DFT results

tetragonal Ca2O6PbZr (space group P4/mmm, #123)
functional: MACE-MPA-0+D3(BJ) (machine-learned potential)
lowest q = 0 optical phonon frequency ν_opt (minus sign if imaginary): -239.3 cm-1

HfNb2N3 (space group Immm)
functional: DFT-PBEsol
volume: 10.8 Å^3/atom

Ba2SnTiO6 (space group Fm-3m)
functional: r2SCAN0
calculated E_g^dir: 5.731 eV

KYHf2O6 (space group P4/mmm), on the lattice of KLaHf2O6
functional: MS2
calculated band gap: 3.32 eV

tetragonal In8S3Se2Te3 (space group P4mm, #99)
functional: DFT-PBE
ΔH_f: -0.12 eV/atom

orthorhombic AgAuIn2 (space group Cmmm, #65)
functional: revPBE
remark: doubtful: it includes the strain energy of another functional's geometry
ΔH_f: 0.09 eV/atom

delafossite AlCuO2 (space group R-3m, #166), ε_biax = -1.6% in the (0001) plane
functional: DFT-PBEsol
remark: without LO-TO splitting
highest-frequency Γ mode without LO–TO splitting: 764 cm-1
experiment: unstrained AlCuO2 (delafossite, R-3m): highest zone-centre phonon = 767 cm⁻¹ (powder, Raman spectroscopy)

tetragonal F2K4Se2Sr (space group P4/mmm, #123), under uniaxial strain of -1.2% in the [001] direction
functional: SevenNet-l3i5+D3(BJ) (machine-learned potential)
volume: 38.0 Å^3/atom

Bi3SbSe6, sheet
functional: DFT-PBEsol
ΔH_f: -0.33 eV/atom

orthorhombic Al2As3GaInSb (space group Amm2, #38)
functional: PW91
electron effective mass m*: 0.06 m_0

monoclinic Al2Ga2O8Sn (space group C2/m, #12)
functional: DFT-PBE
calculated E_g^dir: 2.577 eV

rhombohedral Al4CoNi2Ru (space group R-3m, #166), ε_biax = +1.6% in the (0001) plane
functional: revPBE
electronic density of states near the Fermi level (within about 0.2 eV): 0.447 states/eV per atom
degree of spin polarisation around E_F: 13.48 %
maximum local spin moment: 0.821 μ_B

hexagonal BN (space group P-6m2, #187)
functional: rev-vdW-DF2
ρ: 2.319 g/cm3
average nearest-neighbor distance ⟨d_NN⟩: 1.451 angstrom
lattice parameter a: 2.513 angstrom
unit-cell parameter c: 6.498 angstrom
shortest B nearest-neighbor distance: 1.451 angstrom
experiment: a = 2.504, c = 6.674 Å (α-BN, graphite type); BN (phase not stated): density = 2.3 g/cm³ (ceramic, 298 K)

cubic CsF3Pb, ε_biax = -0.75% in the (001) plane
functional: PBE+D3(BJ)
volume: 22.7 Å^3/atom
experiment: unstrained CsF3Pb (Pm-3m): volume = 21.77 Å³/atom (diffraction)

trigonal AlAsGa2P2 (space group P3m1, #156)
functional: DFT-PBE
lowest q = 0 optical phonon frequency ν_opt (minus sign if imaginary): 63.37 cm-1

monoclinic N2NbTa (space group Cm, #8), ε_biax = -2% in the (010) plane
functional: DFT (r2SCAN)
distance from Nb to its farthest first-shell neighbor: 2.177 angstrom
out-of-plane strain ε_⊥ for the (010) orientation: 2.447 %

orthorhombic Br2Cd3Cl2F2 (space group Fmmm, #69), under uniaxial strain of -1% in the [001] direction
functional: HSE06@PBE
calculated band gap: 3.34 eV

trigonal C3HfZr2 (space group P-3m1, #164), at the lattice parameters of Zr2TiC3
functional: DFT-PBE
electronic density of states near the Fermi level (within about 0.2 eV): 0.143 states/eV per atom
direction-averaged Drude plasma frequency: 3.271 eV
ab-plane unscreened plasma frequency: 3.231 eV
intraband plasma frequency ω_p (E ∥ c): 3.348 eV
ρ_0λ averaged over transport directions: 30.95 10⁻¹⁶ Ω m²
in-plane ρλ product: 32.28 10⁻¹⁶ Ω m²

monoclinic AlAs3Ga3P (space group Pm, #6)
functional: DFT (LDA)
calculated band gap: 0.91 eV

tetragonal Co12NbTa2W (space group I4/mmm, #139), ε_biax = +0.8% in the (001) plane
functional: PET-OMAD-S (machine-learned potential)
volume: 11.5 Å^3/atom

TaNbC2 (space group P4/mmm)
functional: PET-OMAD-S (machine-learned potential)
C44: 100.3 GPa
isotropic Poisson ratio (VRH): 0.289
longitudinal wave velocity of the polycrystalline aggregate: 6.525 km s⁻¹
transverse wave speed c_T in a polycrystalline solid: 3.556 km s⁻¹
elastic-constant Debye temperature T_D: 531.3 K

4H-SZn
functional: DFT-PBEsol
lowest q = 0 optical phonon frequency ν_opt (minus sign if imaginary): 56.89 cm-1
⟨ε_∞⟩: 6.031
n_avg (long-wavelength limit, mean over directions): 2.456
birefringence Δn (n_e − n_o): 0.012
experiment: SZn (F-43m): refractive index = 2.26 (infrared ATR crystal); SZn (wurtzite, P63mc): size of the birefringence = 0.02; SZn (zincblende, F-43m): electronic permittivity = 5

rhombohedral Mg2S4SeZn3 (space group R3m, #160), +4.5% uniaxial deformation along [11-20], cell otherwise fixed
functional: PET-OMat-S (machine-learned potential)
energy relative to the unstrained structure: 12.14 meV/atom
tension-positive uniaxial stress: 3.764 GPa

orthorhombic NbO4Ru (space group Cmmm, #65)
functional: SevenNet-0 (machine-learned potential)
remark: without LO-TO splitting
highest-frequency Γ mode without LO–TO splitting: 618 cm-1